DFT results

Task: estimate the r2SCAN result for Hf$_{2}$TlS$_{4}$ (space group Pnma).
Answer: volume 22.0 Å^3/atom

Q: What does r2SCAN give for VPt3 (space group P63/mmc)?
A: The volume is 14.8 Å^3/atom.
In the lab, VPt3 (Pm-3m) shows a volume of 14.59 Å³/atom (diffraction).

Q: What does r2SCAN give for Co$_{2}$NbScSi$_{2}$ (space group Pmn2$_{1}$)?
A: The volume is 13.8 Å^3/atom.

Q: What does r2SCAN+rVV10 give for CuAcSb$_{2}$ (space group P4/nmm)?
A: The volume is 26.6 Å^3/atom.

Q: What does r2SCAN give for WTl$_{2}$O$_{6}$ (space group Pbcn)?
A: The volume is 13.1 Å^3/atom.

Task: estimate the r2SCAN+rVV10 result for PdS2 (space group Fd-3m).
Answer: volume 19.9 Å^3/atom
Measurements on PdS2 (Pbca) find a volume of 18.99 Å³/atom (diffraction).

Task: estimate the r2SCAN result for Al$_{2}$Th (space group P6/mmm).
Answer: volume 23.4 Å^3/atom
When it is measured, the volume is 23.13 Å³/atom (diffraction).

Task: estimate the r2SCAN result for InPt$_{2}$Th$_{2}$ (space group P4/mbm).
Answer: volume 24.1 Å^3/atom